First-principles data

Nb₆NiPt in Pm-3 by HSE06 hybrid DFT → DOS within ~0.2 eV of EF 0.768 states/eV per atom
Au3InSnBi in R3 by DFT-LDA → DOS within ~0.2 eV of EF 0.415 states/eV per atom
CoNi₃SiGe in P3m1 by DFT-LDA → DOS within ~0.2 eV of EF 0.571 states/eV per atom
Ga₂Au₂Sn in P3m1 by DFT (PBEsol) (remark: doubtful) → DOS within ~0.2 eV of EF 0.430 states/eV per atom
MgLaNi2P2 in P-3m1 by HSE12s → DOS within ~0.2 eV of EF 0.325 states/eV per atom
chromium diboride in R-3m, +2.4% biaxial strain parallel to (10-10), zero out-of-plane strain by LAK → DOS within ~0.2 eV of EF 0.375 states/eV per atom
Fe₂AlB₂ MAB phase by r2SCAN meta-GGA → DOS within ~0.2 eV of EF 0.174 states/eV per atom, DOS spin polarization near EF 35.03 %, largest local spin magnetic moment μ_spin 1.572 μB [expt.: ordered moment = 1.3 μB (for Fe, at 8 K, by neutron diffraction, on a powder)]
Zr₆PtSn in Pm-3 by r2SCAN meta-GGA → DOS within ~0.2 eV of EF 0.954 states/eV per atom, G_Hill 49.98 GPa, polycrystalline Young's modulus (Hill) 131.6 GPa, elastic stiffness coefficient c11 219.1 GPa, elastic stiffness coefficient c12 69.46 GPa, elastic stiffness coefficient c44 37.94 GPa
Ag₂Cu₃Al₅ in Cm, -1.6% (100) biaxial strain by DFT (PBEsol) → DOS within ~0.2 eV of EF 0.227 states/eV per atom, E(ε) − E(0) 5.274 meV/atom, avg. in-plane stress (+ = tension) -3.590 GPa
PtP in R-3m, -3% (0001) biaxial strain by optB88-vdW → DOS within ~0.2 eV of EF 0.500 states/eV per atom, average band velocity magnitude at EF 6.258 10⁵ m/s
Hf2GaN in R-3m, -1.5% uniaxial strain along [11-20] by vdW-DF3-opt1 → DOS within ~0.2 eV of EF 0.351 states/eV per atom, average band velocity magnitude at EF 5.078 10⁵ m/s
TaSi3C4 in R3m by r2SCAN meta-GGA → DOS within ~0.2 eV of EF 0.308 states/eV per atom
Ag₄Co in Ibam, [100] axis strained uniaxially by +1.5% by optB88-vdW → DOS within ~0.2 eV of EF 0.720 states/eV per atom, DOS spin polarization near EF -60.75 %, largest local spin magnetic moment μ_spin 1.548 μB
Zr2TaTe6 in C2/m by r2SCAN+D3(BJ) → DOS within ~0.2 eV of EF 0.432 states/eV per atom
TiPtTe₄ in P2/m by rev-vdW-DF2 → DOS within ~0.2 eV of EF 0.651 states/eV per atom
Y₂SnN in P6₃/mmc by HSE06 hybrid DFT → DOS within ~0.2 eV of EF 0.246 states/eV per atom